formula	space group	case	experiment	method	remark	result
SrLaZnNbO6	F-43m	-	-	PBEsol	-	calculated minimum direct energy gap 2.851 eV
rhombohedral Cu₂Al₃	R-3m, rhombohedral	-	-	LAK	doubtful: it includes the strain energy of another functional's geometry	formation enthalpy -0.09 eV atom⁻¹
orthorhombic Ga₃AlAs₃Sb	Amm2, orthorhombic	-	-	PET-OMAD-S+D3(BJ) (machine-learned potential)	-	atomic volume 23.4 Å3/atom
NaAuC2N2	R-3	+1% biaxial strain in the (0001) plane	-	SevenNet-l3i5 (machine-learned potential)	-	energy relative to the unstrained structure 0.265 meV atom⁻¹; average in-plane stress (σxx + σyy)/2 (tensile > 0) 0.228 GPa
LuScO2I2	P4mm	-	-	SevenNet-l3i5+D3(BJ) (machine-learned potential)	-	atomic volume 21.4 Å3/atom
hcp Cu	P63/mmc	+1% biaxial strain in the (11-20) plane	-	MEAM (force field)	-	energy relative to the unstrained structure 1.680 meV atom⁻¹; average in-plane stress (σxx + σyy)/2 (tensile > 0) 2.282 GPa
Sc2InGaN4	P21/m	-2.4% biaxial strain in the (001) plane	-	PBEsol	-	first-shell In bond distance (max.) 2.296 Å; (001) out-of-plane strain 1.229 %
orthorhombic La₂Ti₂O₇	Cmc2₁, orthorhombic	uniaxial strain ε = -1.2% along [010]	unstrained La2Ti2O7 (monoclinic perovskite, P21): band gap = 3.8 eV	WC	-	calculated minimum direct energy gap 2.903 eV
hexagonal LiI	-	-	LiI (Fm-3m): longitudinal speed of sound = 2.85 km/s (298 K), Debye temperature = 200.5 K (calorimetric, low-temperature heat capacity); LiI (NaCl structure, Fm-3m): transverse speed of sound = 1.609 km/s (polycrystal, derived from elastic constants and density, VRH average); LiI (rock salt, Fm-3m): Poisson's ratio = 0.261 (single crystal, 295 K, Hill average of single-crystal constants, ultrasonic pulse)	PBEsol	-	C33 23.56 GPa; C44 4.32 GPa; ν_VRH 0.368; speed of sound (longitudinal, polycrystalline) 2.513 km/s; vt (polycrystal) 1.148 km/s; elastic-constant Debye temperature TD 121.6 K
antiperovskite Ca₃PbO	-	pressurized to 2 GPa	-	PBEsol	-	calculated E_gap 0.00 eV
Co3Pd	C2/m	-1.5% biaxial strain in the (001) plane	-	PBEsol	-	unit cell dimension a 8.661 Å; b-axis length 5.024 Å; c 4.399 Å; volumetric mass density 10.38 g cm⁻³; avg. NN distance rNN 2.421 Å; min. Co–1NN distance 2.382 Å
cubic SrCa₃F₈	Pm-3m, cubic	-	-	HSE06@PBE	-	calculated minimum direct energy gap 9.321 eV
cubic BaCaMn₂O₆	Fm-3m, cubic	-	-	PBE	not the ground state	formation enthalpy -2.15 eV atom⁻¹
hexagonal Y₂InGaSe₆	P-6m2, hexagonal	pressurized to 4 GPa	-	PBEsol	-	volume strain εV -5.452 %
trigonal SnGe	P3m1, trigonal	-	-	PBEsol	-	atomic volume 22.7 Å3/atom
hexagonal Lu₂InGaO₆	P-6m2, hexagonal	-	-	PBE	doubtful: it includes the strain energy of another functional's geometry	formation enthalpy -2.53 eV atom⁻¹
rhombohedral MgZnO₂	R-3m, rhombohedral	(0001) biaxial strain, ε = -2.4%	-	PBEsol	-	unit cell dimension a 2.935 Å; c 14.84 Å; volumetric mass density 5.476 g cm⁻³; avg. NN distance rNN 2.086 Å; min. Zn–1NN distance 2.122 Å; first-shell Zn bond distance (max.) 2.122 Å
trigonal Hg₈S₇Se	P3m1, trigonal	-	-	Stillinger-Weber (force field)	-	Hill shear modulus 23.43 GPa; Hill Young's modulus EH 62.87 GPa; C11 99.33 GPa; C12 52.18 GPa; C13 47.18 GPa; C33 103.9 GPa
tetragonal CaPd₂Ge₂	I4/mmm, tetragonal	-	-	SevenNet-0 (machine-learned potential)	-	formation enthalpy -0.72 eV atom⁻¹
trigonal SiSn	P-3m1, trigonal	-	-	PW91	-	calculated E_gap 0.00 eV
orthorhombic AuMn₂CoO₄	Pmmm, orthorhombic	-	-	MACE-MPA-0 (machine-learned potential)	-	K0 140 GPa
NaMgPO3	Cmcm	-	-	optB86b-vdW	doubtful	density of electronic states g(E) within roughly 0.4 eV on either side of the Fermi level 0.617 states/eV per atom
orthorhombic Cd₃PAs	Cmme, orthorhombic	-	-	MS2	-	calculated E_gap 0.00 eV
monoclinic ScVAlAs	Pm, monoclinic	applied [100]–[010] shear of +2.25%	-	PET-OMat-S (machine-learned potential)	-	energy relative to the unstrained structure 1.361 meV atom⁻¹; σ_shear 1.137 GPa